Task: estimate the DFT-LDA result for B2 YZn.
Answer: volume 21 Å³/atom
Experiment gives it a volume of 22.90 Å³/atom (diffraction).

Q: What does optB88-vdW give for Hg₄Cu (I4/mmm) (remark: doubtful: it relaxed to a cell whose proportions differ from the given one's by over 8%)?
A: The volume is 21 Å³/atom.

Q: What does PET-OMat-S (machine-learned potential) give for Ag₅Cu₃ (P4/mmm) (-0.75% uniaxial strain parallel to [110])?
A: The volume is 16 Å³/atom.

Task: estimate the PET-OMat-S (machine-learned potential) result for Mg3ZnO4 (P-6m2) (+1.5% biaxial strain in the (0001) plane).
Answer: volume 12 Å³/atom